With DFT-r2SCAN, we obtain for NaGaW2O8 (P2/c) a cell volume per atom of 11.6 Å³ per atom.
With DFT-r2SCAN, we obtain for YZr (Pmmn) a cell volume per atom of 27.8 Å³ per atom.
Calculations on CaLaBiTe (R3m) with r²SCAN+rVV10 yield a cell volume per atom of 34.6 Å³ per atom.
With DFT-r2SCAN, we obtain for Nb2VIr9 (P4/mmm) a cell volume per atom of 14.5 Å³ per atom.
With DFT-r2SCAN, we obtain for La3Co2Sn4 (C2/m) a cell volume per atom of 25.9 Å³ per atom.
With r²SCAN+rVV10, we obtain for C17H16ClNO2 (P-1) a cell volume per atom of 9.6 Å³ per atom.
Calculations on La9Ni5O19 (Fmm2) with r²SCAN+U yield a cell volume per atom of 14.3 Å³ per atom.
With r²SCAN+rVV10, we obtain for KLaVS4 (P-1) a cell volume per atom of 26.0 Å³ per atom.
With DFT-r2SCAN, we obtain for Er2Ni2Pb (Cmmm) a cell volume per atom of 20.1 Å³ per atom.
With DFT-r2SCAN, we obtain for CeMgGeH (P4/nmm) a cell volume per atom of 18.4 Å³ per atom.
Calculations on CuTi2S4 (R-3m) with DFT-r2SCAN yield a cell volume per atom of 17.6 Å³ per atom. In experiments on it, the volume is 17.72 Å³/atom (293 K, diffraction).
With DFT-r2SCAN, we obtain for Ni2CoSe4 (Imma) a cell volume per atom of 17.2 Å³ per atom.
With DFT-r2SCAN, we obtain for Na3NpO4(OH)2·2H2O (P21/c) a cell volume per atom of 10.5 Å³ per atom. As measured, it has a volume of 10.60 Å³/atom (100 K, diffraction).
Calculations on Heusler Ru2NbGa with DFT-r2SCAN yield a cell volume per atom of 14.6 Å³ per atom.
With DFT-r2SCAN, we obtain for CsCl-type ErMg a cell volume per atom of 26.6 Å³ per atom. When it is measured, the volume is 26.54 Å³/atom (diffraction).
With r²SCAN+rVV10, we obtain for Y4SnSb3 (Pm-3m) a cell volume per atom of 29.6 Å³ per atom.
Calculations on Ba4Ag2O (I4/mmm) with DFT-r2SCAN yield a cell volume per atom of 35.3 Å³ per atom.
With r²SCAN+rVV10, we obtain for La6GeSe4 (Cmcm) a cell volume per atom of 29.6 Å³ per atom.
With r²SCAN+rVV10, we obtain for Sr4Fe3IrSi4 (Pm) a cell volume per atom of 23.8 Å³ per atom.
With r²SCAN+rVV10, we obtain for RaAg6Cl8 (R-3) a cell volume per atom of 24.9 Å³ per atom.
With r²SCAN+rVV10, we obtain for NaCaBr2Cl (Cmcm) a cell volume per atom of 27.1 Å³ per atom.
Calculations on Ti2IrB2 (P4/mbm) with DFT-r2SCAN yield a cell volume per atom of 11.1 Å³ per atom.
Calculations on Mg2CdSnCl8 (P2/m) with r²SCAN+rVV10 yield a cell volume per atom of 24.1 Å³ per atom.
Calculations on La3Ge3Si (Imm2) with DFT-r2SCAN yield a cell volume per atom of 25.2 Å³ per atom.
With DFT-r2SCAN, we obtain for Ag2SnGeS4 (Ama2) a cell volume per atom of 22.9 Å³ per atom.
Calculations on Fe6CoPt (P4/mmm) with DFT-r2SCAN yield a cell volume per atom of 12.2 Å³ per atom.
Calculations on Na2Tl3RuO6 (C2/m) with DFT-r2SCAN yield a cell volume per atom of 14.4 Å³ per atom.
Calculations on CsPb2MnBr8 (P-1) with r²SCAN+U+rVV10 yield a cell volume per atom of 33.0 Å³ per atom.
With DFT-r2SCAN, we obtain for Sr3Zn2In2 (C2/m) a cell volume per atom of 31.1 Å³ per atom.
With DFT-r2SCAN, we obtain for CdO (R3m) a cell volume per atom of 16.3 Å³ per atom. Experimentally, CdO (Fm-3m) has a volume of 12.94 Å³/atom (diffraction).
Calculations on LiFe6Ge5 (R-3m) with DFT-r2SCAN yield a cell volume per atom of 13.4 Å³ per atom. Experiment gives it a volume of 13.38 Å³/atom (diffraction).
Calculations on Y2RuB10 (Pbam) with DFT-r2SCAN yield a cell volume per atom of 10.3 Å³ per atom.